PBEsol run on zinc-blende GaAs in F-43m, cubic, uniaxial strain ∥ [110]: +2.4% finished: crystallographic density Dx = 5.225 g cm⁻³, avg. NN distance rNN = 2.453 angstrom, smallest first-neighbour distance of arsenic = 2.453 angstrom, longest As–X distance (X = first-shell neighbor) = 2.472 angstrom, average Poisson strain = -0.593 %; vs expt.: unstrained GaAs (cubic, F-43m): density = 5.3 g/cm³ (single crystal)
PBEsol run on fcc Rb finished: crystallographic density Dx = 1.637 g cm⁻³, avg. NN distance rNN = 4.968 angstrom, a-axis length = 7.026 angstrom, minimum distance from Rb to any other atom = 4.968 angstrom; vs expt.: Rb (bc cubic, Im-3m): density = 1.53 g/cm³ (293 K)
PBEsol run on Be1 Se3 Zn2 in I-4m2, tetragonal finished: crystallographic density Dx = 5.084 g cm⁻³, avg. NN distance rNN = 2.345 angstrom, a-axis length = 3.857 angstrom, c-axis length = 16.54 angstrom, mean distance d_avg of the 4 nearest atoms from the Be site = 2.270 angstrom
PBEsol run on zinc-blende CdTe in F-43m, cubic, +1.2% (001) biaxial strain finished: crystallographic density Dx = 5.783 g cm⁻³, avg. NN distance rNN = 2.819 angstrom, smallest first-neighbour distance of tellurium = 2.819 angstrom, longest Te–X distance (X = first-shell neighbor) = 2.819 angstrom, (001) out-of-plane strain = -1.641 %; vs expt.: unstrained CdTe (F-43m): density = 5.851 g/cm³ (single crystal)
PBEsol run on Ge1 Hf1 Ni1 in F-43m, cubic, -1.2% (001) biaxial strain finished: crystallographic density Dx = 10.80 g cm⁻³, avg. NN distance rNN = 2.492 angstrom, smallest first-neighbour distance of nickel = 2.492 angstrom, longest Ni–X distance (X = first-shell neighbor) = 2.492 angstrom, (001) out-of-plane strain = 0.922 %
r2SCAN run on As1 Lu1 O3 in R-3c, rhombohedral finished: crystallographic density Dx = 7.150 g cm⁻³, avg. NN distance rNN = 2.003 angstrom, a-axis length = 5.640 angstrom, c-axis length = 15.07 angstrom, mean distance d_avg of the 3 nearest atoms from the As site = 1.946 angstrom
PBEsol run on dolomite-type Mg0.5Cd0.5CO3 in R-3, rhombohedral finished: crystallographic density Dx = 4.139 g cm⁻³, avg. NN distance rNN = 1.474 angstrom, a-axis length = 4.802 angstrom, c-axis length = 15.47 angstrom, mean Cd–neighbor distance (6 nearest neighbors) = 2.315 angstrom, mean Mg–neighbor distance (6 nearest neighbors) = 2.080 angstrom; vs expt.: a = 4.779, c = 15.688 Å (295 K, powder XRD)
PBEsol run on Ca1 N2 Sr2 in I4/mmm, tetragonal finished: crystallographic density Dx = 3.748 g cm⁻³, avg. NN distance rNN = 2.437 angstrom, a-axis length = 3.772 angstrom, c-axis length = 15.16 angstrom, mean distance d_avg of the 2 nearest atoms from the Ca site = 2.280 angstrom
PBEsol run on B6 Mo2 Ti1 in R-3m, rhombohedral finished: crystallographic density Dx = 6.593 g cm⁻³, avg. NN distance rNN = 1.941 angstrom, a-axis length = 5.252 angstrom, c-axis length = 9.635 angstrom, mean Mo–neighbor distance (12 nearest neighbors) = 2.375 angstrom, mean Ti–neighbor distance (12 nearest neighbors) = 2.380 angstrom
PBEsol run on GaInP2 in P-4m2 finished: crystallographic density Dx = 4.517 g cm⁻³, avg. NN distance rNN = 2.433 angstrom, a-axis length = 3.991 angstrom, c-axis length = 11.38 angstrom, mean distance d_avg of the 4 nearest atoms from the In site = 2.519 angstrom
PBEsol run on Be1 Mg3 in P6_3/mmc, hexagonal finished: crystallographic density Dx = 1.860 g cm⁻³, avg. NN distance rNN = 2.867 angstrom, a-axis length = 6.016 angstrom, c-axis length = 4.667 angstrom, mean Be–neighbor distance (12 nearest neighbors) = 2.938 angstrom, mean Mg–neighbor distance (12 nearest neighbors) = 2.966 angstrom
PBEsol run on Cd1 Tl1 in P4/mmm, tetragonal finished: crystallographic density Dx = 10.45 g cm⁻³, avg. NN distance rNN = 3.270 angstrom, a-axis length = 3.331 angstrom, c-axis length = 4.535 angstrom, mean distance d_avg of the 12 nearest atoms from the Tl site = 3.290 angstrom
PBEsol run on Co6 Ti1 W1 in P-6m2, hexagonal finished: crystallographic density Dx = 10.99 g cm⁻³, avg. NN distance rNN = 2.439 angstrom, a-axis length = 5.024 angstrom, c-axis length = 4.047 angstrom, mean distance d_avg of the 12 nearest atoms from the Ti site = 2.519 angstrom
PBEsol run on TiCu in P3m1 finished: crystallographic density Dx = 6.549 g cm⁻³, avg. NN distance rNN = 2.598 angstrom, a-axis length = 2.763 angstrom, mean distance d_avg of the 12 nearest atoms from the Ti site = 2.750 angstrom; vs expt.: TiCu (amorphous): density = 6.25 g/cm³
r2SCAN run on Cs2NaYCl6 in Fm-3m finished: crystallographic density Dx = 3.173 g cm⁻³, avg. NN distance rNN = 2.872 angstrom, a-axis length = 10.73 angstrom, mean distance d_avg of the 6 nearest atoms from the Y site = 2.627 angstrom; vs expt.: a = 10.732 Å (X-ray powder diffraction)
PBEsol run on MAX-phase Ti2CGe finished: crystallographic density Dx = 5.761 g cm⁻³, avg. NN distance rNN = 2.258 angstrom, a-axis length = 3.055 angstrom, c-axis length = 12.86 angstrom, mean distance d_avg of the 12 nearest atoms from the Ge site = 2.886 angstrom; vs expt.: density = 5.64 g/cm³ (H-phase, hexagonal, X-ray), a = 3.078 Å (powder)
r2SCAN run on Al5 Pt1 in P4/mmm, tetragonal finished: crystallographic density Dx = 5.910 g cm⁻³, avg. NN distance rNN = 2.747 angstrom, a-axis length = 2.833 angstrom, c-axis length = 11.55 angstrom, mean distance d_avg of the 12 nearest atoms from the Pt site = 2.720 angstrom
PBEsol run on Ag1 Sb1 Zn1 in F-43m, cubic finished: crystallographic density Dx = 7.661 g cm⁻³, avg. NN distance rNN = 2.749 angstrom, a-axis length = 6.348 angstrom, mean distance d_avg of the 4 nearest atoms from the Zn site = 2.749 angstrom
PBEsol run on zinc-blende BeSe in F-43m, cubic, uniaxial strain ∥ [110]: -2.4% finished: crystallographic density Dx = 4.393 g cm⁻³, avg. NN distance rNN = 2.202 angstrom, smallest first-neighbour distance of selenium = 2.202 angstrom, longest Se–X distance (X = first-shell neighbor) = 2.220 angstrom, average Poisson strain = 0.506 %; vs expt.: unstrained BeSe (zincblende, F-43m): density = 4.32 g/cm³ (calculated density)
PBEsol run on C4 Hf3 Nb1 in Pm-3m, cubic finished: crystallographic density Dx = 11.83 g cm⁻³, avg. NN distance rNN = 2.281 angstrom, a-axis length = 4.562 angstrom, mean Hf–neighbor distance (6 nearest neighbors) = 2.281 angstrom, mean Nb–neighbor distance (6 nearest neighbors) = 2.281 angstrom
PBEsol run on rock-salt ZrN, +1.2% (001) biaxial strain finished: crystallographic density Dx = 7.270 g cm⁻³, avg. NN distance rNN = 2.265 angstrom, smallest first-neighbour distance of nitrogen = 2.265 angstrom, longest N–X distance (X = first-shell neighbor) = 2.303 angstrom, (001) out-of-plane strain = -0.477 %; vs expt.: unstrained ZrN (cubic, Fm-3m): density = 7.09 g/cm³ (298 K)
PBEsol run on Ca1 Li1 in P4/mmm, tetragonal finished: crystallographic density Dx = 1.280 g cm⁻³, avg. NN distance rNN = 3.409 angstrom, mean Ca–neighbor distance (12 nearest neighbors) = 3.585 angstrom, mean Li–neighbor distance (12 nearest neighbors) = 3.585 angstrom
r2SCAN run on Hf1 N3 Sn1 Ti1 in I4mm, tetragonal finished: crystallographic density Dx = 9.152 g cm⁻³, avg. NN distance rNN = 2.205 angstrom, a-axis length = 3.151 angstrom, c-axis length = 14.15 angstrom, mean distance d_avg of the 6 nearest atoms from the Sn site = 2.273 angstrom
PBEsol run on zinc-blende AlP in F-43m, -1.5% biaxial strain in the (001) plane finished: crystallographic density Dx = 2.391 g cm⁻³, avg. NN distance rNN = 2.356 angstrom, smallest first-neighbour distance of aluminum = 2.356 angstrom, longest Al–X distance (X = first-shell neighbor) = 2.356 angstrom, (001) out-of-plane strain = 1.517 %; vs expt.: unstrained AlP (cubic, F-43m): density = 2.4 g/cm³ (300 K)